Simulation summary

ordered Cd0.25Zn0.75S (space group Amm2)
functional: PET-OMat-S+D3(BJ) (machine-learned potential)
volume: 21.9 A^3/atom

AgGa2Zr (space group P4/mmm)
functional: DFT (PBEsol)
N(E) within ~0.2 eV of EF: 0.355 states/eV per atom
average vF: 6.298 10⁵ m/s
G_VRH: 57.65 GPa
Hill Young's modulus EH: 148.7 GPa
C11: 175.9 GPa
C12: 88.71 GPa

AgLuOSe (space group P4/nmm)
functional: DFT (PBEsol)
formation energy from the elements: -1.91 eV per atom

CrB-type BMo
functional: DFT-LDA
N(E) within ~0.2 eV of EF: 0.440 states/eV per atom
average vF: 6.003 10⁵ m/s

ZrGa (space group P4/mmm), on the lattice of ZrAl
functional: r2SCAN meta-GGA
average distance from each atom to its closest neighbor: 2.992 Å
mean bond length between the Ga site and its 12 nearest neighbours: 3.007 Å

Sc3Pt2Zn (space group P4/mmm)
functional: MS1
remark: doubtful
N(E) within ~0.2 eV of EF: 0.469 states/eV per atom

AlAsAu2S4 (space group P1)
functional: r2SCAN meta-GGA
remark: doubtful: it relaxed to a cell whose proportions differ from the given one's by over 8%
volume: 25.0 A^3/atom

MoTa7 (space group Cmmm), -0.8% (010) biaxial strain
functional: r2SCAN meta-GGA
remark: without LO-TO splitting
ω_max(Γ): 203 1/cm

AgGa4AlSe8 (space group P-42m)
functional: SevenNet-l3i5+D3(BJ) (machine-learned potential)
lowest optical phonon frequency at Γ (imaginary shown as negative): 39.80 1/cm

Ca6MgCd3InGa (space group I4mm)
functional: r2SCAN meta-GGA
N(E) within ~0.4 eV of EF: 0.567 states/eV per atom
maximum phonon frequency at Γ (simulation cell): 207.5 1/cm
energy of mixing ΔE_mix (reference states: Ca6MgCd3Ga2 and Ca6MgCd3In2, both in space group I4mm): 5.447 meV atom⁻¹

In2MgO6Zn2 (space group R3m), (11-20) in-plane biaxial strain of +2%, no out-of-plane cell relaxation
functional: DFT (PBEsol)
E_strain: 8.972 meV atom⁻¹
mean in-plane normal stress in the tension-positive convention: 5.436 GPa

Ir2PbSc (space group Fm-3m)
functional: SevenNet-l3i5 (machine-learned potential)
remark: doubtful: the cell is unstable against strain in DFT
C11: 138.8 GPa
C12: 167.1 GPa
C44: 44.46 GPa

AgAu3Zn2 (space group P4/mmm)
functional: r2SCAN meta-GGA
volume: 16.2 A^3/atom

D019 Ni3Sn, -0.8% (10-10) biaxial strain
functional: r2SCAN meta-GGA
length of lattice vector c: 4.175 Å
D_calc: 9.855 g/cm3
average distance from each atom to its closest neighbor: 2.526 Å
minimum first-shell coordination distance d_min of Sn: 2.603 Å
maximum first-shell bond length around tin: 2.633 Å
strain perpendicular to the (10-10) plane: 0.691 %
experimental value: unstrained Ni3Sn (DO19, P63/mmc): a = 5.29, c = 4.24 Å

Ba3GeO (space group Imma)
functional: HSEsol+SOC
theoretical band-gap energy: 0.20 eV
experimental value: Ba3GeO (orthorhombic inverse perovskite, Pnma): band gap 0.58 eV (ceramic, 300 K, diffuse reflectance)

P3SbSiSnZn2 (space group P1)
functional: TASK
theoretical band-gap energy: 1.24 eV

AlLaLi2O4 (space group I-42m), +0.8% (110) biaxial strain
functional: r2SCAN meta-GGA
E_strain: 0.799 meV atom⁻¹
mean in-plane normal stress in the tension-positive convention: 1.404 GPa

Ti2WIn (space group P4/mmm), +2% uniaxial strain along [110]
functional: PET-OMat-S (machine-learned potential)
lowest optical phonon frequency at Γ (imaginary shown as negative): 110.7 1/cm

Ga2HfMo5 (space group P-4m2)
functional: SOGGA
formation energy from the elements: -0.20 eV per atom

phenacite-type Ge3N4, at a pressure of 5 GPa
functional: r2SCAN meta-GGA
volume: 12.0 A^3/atom

HfNb3CN2 (space group Imm2)
functional: DFT (PBEsol)
θD^el: 570.6 K

NbSi4V3Y4 (space group I-42m)
functional: BEEF-vdW
N(E) within ~0.4 eV of EF: 0.845 states/eV per atom
spin polarisation of the electronic states near the Fermi level: 3.14 %
largest single-site spin moment (m_max): 0.103 μ_B

BaCl4I4Sr3 (space group I4mm)
functional: SevenNet-0 (machine-learned potential)
remark: without LO-TO splitting
ω_max(Γ): 142 1/cm

Ca2AuIn3 (space group Cm)
functional: DFT (PBEsol)
electrical resistivity at 300 K: 24.2 μΩ cm

MgPb2Se4Sn (space group P2/m), uniaxial strain ε = +0.75% along [010]
functional: HISS
theoretical smallest valence-to-conduction band gap at the same k-point: 0.279 eV

CdFI2Tl (space group P21/m)
functional: DD-PBE0
theoretical smallest valence-to-conduction band gap at the same k-point: 3.709 eV

F6LaSc (space group Fm-3m)
functional: SevenNet-l3i5 (machine-learned potential)
formation energy from the elements: -4.07 eV per atom

CaAl2Si2-type As2BaCd2 (space group P-3m1), at a pressure of 1 GPa
functional: PET-OMat-S (machine-learned potential)
volume: 27.9 A^3/atom

GeHfO8Ti2 (space group Imm2)
functional: HSE06 hybrid DFT
theoretical band-gap energy: 3.22 eV

Ti4SSe7 (space group P3m1)
functional: DFT-LDA
N(E) within ~0.4 eV of EF: 0.425 states/eV per atom

Cl6K2RbSc (space group R-3), uniaxial strain ε = +1.5% along [11-20]
functional: r²SCAN+D3(BJ)
remark: without LO-TO splitting
ω_max(Γ): 291 1/cm

AuCoMnPt (space group Pmmm)
functional: AM05
remark: not the ground state; doubtful: it includes the strain energy of another functional's geometry
formation energy from the elements: 0.04 eV per atom